DFT results

Q: What does r²SCAN give for EuCO3 (europium(II) carbonate) (R-3c, No. 167)?
A: The volume is 14.3 Å³ per atom.

Q: What does r²SCAN+rVV10 give for ThHfO4 (I41/a, No. 88)?
A: The volume is 13.3 Å³ per atom.

Q: What does r²SCAN+rVV10 give for Li5In2Te (P3m1, No. 156)?
A: The volume is 20.7 Å³ per atom.

Q: What does r²SCAN give for SrMgSi (Pnma, No. 62)?
A: The volume is 25.3 Å³ per atom.

Q: What does r²SCAN+U give for Ca2Ni5O8 (C2/m, No. 12)?
A: The volume is 10.8 Å³ per atom.

As measured, Cs3MnF7 (P4/mbm) has a volume of 19.84 Å³/atom (diffraction).
Task: estimate the r²SCAN result for Cs3MnF7 (P4/mbm, No. 127).
Answer: volume 19.7 Å³ per atom

When LiSi2BO6 (P21) is measured, the volume is 11.12 Å³/atom (diffraction).
Task: estimate the r²SCAN+rVV10 result for LiSi2BO6 (C2/c, No. 15).
Answer: volume 10.9 Å³ per atom

Q: What does r²SCAN+rVV10 give for Ta3ReTe2 (P4mm, No. 99)?
A: The volume is 20.8 Å³ per atom.

Task: estimate the PBE result for CaThAs2S2 (Pm, No. 6).
Answer: volume 22.9 Å³ per atom

When Mg2P2Se6 (R-3) is measured, the volume is 23.91 Å³/atom (diffraction).
Task: estimate the r²SCAN+rVV10 result for Mg2P2Se6 (R-3, No. 148) (treated as non-magnetic).
Answer: volume 23.9 Å³ per atom

Measurements on Mo3S4 (R-3) find a volume of 18.99 Å³/atom (diffraction).
Task: estimate the r²SCAN result for Mo3S4 (Fmm2, No. 42) (treated as non-magnetic).
Answer: volume 18.6 Å³ per atom

Task: estimate the r²SCAN+rVV10 result for KNi2O4 (P21/m, No. 11).
Answer: volume 12.3 Å³ per atom

Task: estimate the HSE06 result for NaYBe2F8 (I-4, No. 82).
Answer: volume 10.7 Å³ per atom

Experiment gives CsCuO2 (Cmcm) a volume of 21.59 Å³/atom (diffraction).
Q: What does r²SCAN give for CsCuO2 (Cmcm, No. 63)?
A: The volume is 21.9 Å³ per atom.

When LaMoBO6 (P21/c) is measured, the volume is 12.84 Å³/atom (173 K, diffraction).
Task: estimate the r²SCAN+rVV10 result for LaMoBO6 (P21).
Answer: volume 15.9 Å³ per atom

Q: What does PBE give for CsCl2 (R-3m, No. 166)?
A: The volume is 50.5 Å³ per atom.

In experiments on LiReO4 (P-1), the volume is 14.47 Å³/atom (diffraction).
Task: estimate the r²SCAN+U result for LiReO4 (lithium perrhenate) (F-43m, No. 216).
Answer: volume 25.1 Å³ per atom

Q: What does vdW-DF-cx give for CaI2 (calcium iodide) (P-3m1, No. 164)?
A: The volume is 39.7 Å³ per atom.

Task: estimate the r²SCAN+U result for Cr3F7 (P-1, No. 2).
Answer: volume 12.9 Å³ per atom

Task: estimate the PBE result for CaMoN2 (I-42d, No. 122).
Answer: volume 14.2 Å³ per atom

Task: estimate the r²SCAN+rVV10 result for Li3GdCl6 (C2/m).
Answer: volume 21.6 Å³ per atom

Q: What does PBE give for Fe3Sn2F13 (P-1, No. 2)?
A: The volume is 16.2 Å³ per atom.

Task: estimate the r²SCAN result for NaPbFe2O6 (Pc, No. 7).
Answer: volume 10.5 Å³ per atom

Q: What does r²SCAN give for LuHfAs2 (P-4m2, No. 115)?
A: The volume is 28.7 Å³ per atom.

As measured, Ag2V4O11 (C2/m) has a volume of 12.13 Å³/atom (diffraction).
Task: estimate the r²SCAN+rVV10 result for epsilon-silver vanadium oxide.
Answer: volume 11.7 Å³ per atom

Q: What does r²SCAN give for Rb2NaCrS4 (Fddd, No. 70)?
A: The volume is 30.5 Å³ per atom.

Task: estimate the r²SCAN result for K2Cd2Te3 (Imm2, No. 44).
Answer: volume 34.6 Å³ per atom

Experiment gives Rb3BAs2 (C2/c) a volume of 34.62 Å³/atom (diffraction).
Task: estimate the PBE result for Rb3BAs2 (C2/c, No. 15).
Answer: volume 35.9 Å³ per atom

Task: estimate the PBE result for Sm3Pt4Al4 (Immm, No. 71).
Answer: volume 19.8 Å³ per atom

Task: estimate the r²SCAN result for U2Ni3Si (P63/mmc, No. 194).
Answer: volume 14.7 Å³ per atom

Q: What does PBE give for Ag4GeTe3 (R-3m, No. 166)?
A: The volume is 25.6 Å³ per atom.

Q: What does r²SCAN give for ordered SmMg2.5Cd0.5Ni (C2/m, No. 12)?
A: The volume is 21.3 Å³ per atom.